Formula & Space group & Case & measured & Functional & Remark & Result \\
\hline
Mg2Cd3O5 & R3m & - & - & SevenNet-0+D3(BJ) (machine-learned potential) & - & formation energy -1.7 eV/atom \\
Cu4ICl3 & P-43m & -3% biaxial strain in the (111) plane & - & LDA & - & hole conductivity effective mass (directional harmonic mean) 0.943 mₑ; E_strain 5.609 meV per atom; average in-plane stress (tensile positive) -0.701 GPa \\
Hf2NbO6 & P-3m1 & -3% biaxial strain in the (0001) plane & - & r2SCAN & - & volume per atom 10 A^3/atom \\
Pb2CuTeO6 & I4/m & +2% biaxial (001) strain at constant perpendicular cell length & - & PBEsol & doubtful & electron effective mass m* 1.75 mₑ \\
VPb3 & Pm-3n & - & - & PBEsol & - & N(E) within ~0.2 eV of EF 0.861 states/eV per atom; near-EF spin polarization 25.10 %; largest single-site spin moment (m_max) 2.507 μ_B \\
AlGaAs2 & Cm & Cm-type order, 50% pairs of dissimilar atoms & - & PBE & - & calculated bandgap 0.9 eV \\
TaN & P6_3mc & - & TaN (P6/mmm): volume 11.28 Å³/atom (diffraction) & MACE-MPA-0 (machine-learned potential) & doubtful: it relaxed to a cell whose proportions differ from the given one's by over 8% & volume per atom 13 A^3/atom \\
Ta2Nb2VN5 & C2/m & - & - & PBE & - & N(E) within ~0.2 eV of EF 0.466 states/eV per atom \\
Hf2C & R-3m & - & - & PBEsol & - & volume per atom 16 A^3/atom \\
TlLaMoO5 & P4/nmm & at 3 GPa & - & PET-OMat-S (machine-learned potential) & - & volume per atom 17 A^3/atom \\
CSi5N8 & R-3m & - & - & MACE-MPA-0 (machine-learned potential) & - & minimum optical phonon frequency ω_min at the Γ point (imaginary modes negative) -700.6 cm-1 \\
LaPd2Ge2 & I4/mmm & -4.5% strain along the [001] axis, no transverse cell relaxation & - & r2SCAN & - & N(E) within ~0.2 eV of EF 0.445 states/eV per atom; E_strain 23.41 meV per atom; applied uniaxial stress (σ > 0 for tension) -8.745 GPa \\